{"compound": "mullite-type Al4Bi2O9", "method": "r2SCAN+rVV10", "energy of formation [eV per atom]": -2.71}
{"compound": "Ti3Al2", "space_group": "I4/mmm", "method": "r²SCAN", "energy of formation [eV per atom]": -0.36}
{"compound": "O9W2Y2", "space_group": "P2_1/c", "method": "HSE", "energy of formation [eV per atom]": -2.81}
{"compound": "Ga2O4Sr", "space_group": "P6_3", "method": "r²SCAN", "energy of formation [eV per atom]": -2.44}
{"compound": "AlCuZr4", "space_group": "I422", "method": "r²SCAN", "energy of formation [eV per atom]": -0.24}
{"compound": "Mg3SeTe2", "space_group": "Cc", "method": "r2SCAN+rVV10", "energy of formation [eV per atom]": -1.16}
{"compound": "ErNiSn4", "space_group": "Cmmm", "method": "r²SCAN", "energy of formation [eV per atom]": -0.32}
{"compound": "LiNiBO3", "space_group": "C2/c", "method": "r2SCAN+U", "energy of formation [eV per atom]": -2.11}
{"compound": "Be4CdTe5", "space_group": "I-4m2", "method": "HSE", "energy of formation [eV per atom]": -0.48}
{"compound": "Pr4Pt3Te", "space_group": "P6_3/mmc", "method": "r2SCAN+rVV10", "energy of formation [eV per atom]": -1.24}
{"compound": "n = 2 Ruddlesden–Popper O7Sr3Ti2", "method": "HSE", "energy of formation [eV per atom]": -3.21}
{"compound": "Ca2ZnSi", "space_group": "P21/m", "method": "r²SCAN", "energy of formation [eV per atom]": -0.46}
{"compound": "CeMgO8P2", "space_group": "I-4m2", "method": "r2SCAN+rVV10", "energy of formation [eV per atom]": -2.96}
{"compound": "A-site-ordered perovskite Cu3Fe4NdO12", "method": "r²SCAN", "energy of formation [eV per atom]": -1.59}
{"compound": "X2-O5SiY2", "method": "r2SCAN+rVV10", "energy of formation [eV per atom]": -3.71, "lab value": "formation enthalpy = -2868 kJ/mol, or -3.716 eV/atom (high-temperature drop solution calorimetry)"}
{"compound": "F8Mn3Tl2", "space_group": "R-3m", "method": "r2SCAN+U", "energy of formation [eV per atom]": -2.60}
{"compound": "Ca4SmO(BO3)3", "space_group": "Cm", "method": "r2SCAN+rVV10", "energy of formation [eV per atom]": -3.26}
{"compound": "Ti2VC3", "space_group": "Immm", "method": "r²SCAN", "energy of formation [eV per atom]": -0.83}
{"compound": "CaO6V4", "space_group": "C2/c", "method": "r2SCAN+U", "energy of formation [eV per atom]": -2.54}
{"compound": "HfSe", "space_group": "P-6m2", "method": "r²SCAN", "energy of formation [eV per atom]": -1.33}
{"compound": "Al2Pt5Y", "space_group": "I4/mmm", "method": "r²SCAN", "energy of formation [eV per atom]": -1.14}
{"compound": "AlGeTa", "space_group": "Fdd2", "method": "r²SCAN", "energy of formation [eV per atom]": -0.30}
{"compound": "MnTi2S6", "space_group": "P-31m", "method": "r²SCAN", "energy of formation [eV per atom]": -1.24}
{"compound": "CaPPt", "space_group": "Pmc2_1", "method": "r²SCAN", "energy of formation [eV per atom]": -1.29}
{"compound": "SSe3Zn4", "space_group": "Pmn2_1", "method": "r2SCAN+rVV10", "energy of formation [eV per atom]": -0.86}
{"compound": "AsInS4", "space_group": "I-4", "method": "r2SCAN+rVV10", "energy of formation [eV per atom]": -0.31}
{"compound": "MgN3PZn", "space_group": "Cc", "method": "r2SCAN+rVV10", "energy of formation [eV per atom]": -0.89}
{"compound": "CuNpS2", "space_group": "P21/c", "method": "r²SCAN", "energy of formation [eV per atom]": -1.47}
{"compound": "BiNb3", "space_group": "Pm-3n", "method": "r2SCAN+rVV10", "energy of formation [eV per atom]": -0.07}
{"compound": "MnO8W2Y", "space_group": "P-1", "method": "r2SCAN+U", "energy of formation [eV per atom]": -2.59}
{"compound": "Cd2Se4Sn", "space_group": "I-4", "method": "r2SCAN+rVV10", "energy of formation [eV per atom]": -0.59}
{"compound": "β-MgMoO4", "method": "r²SCAN", "energy of formation [eV per atom]": -2.49, "lab value": "formation enthalpy = -1400.4 kJ/mol, or -2.419 eV/atom (monoclinic, 298 K)"}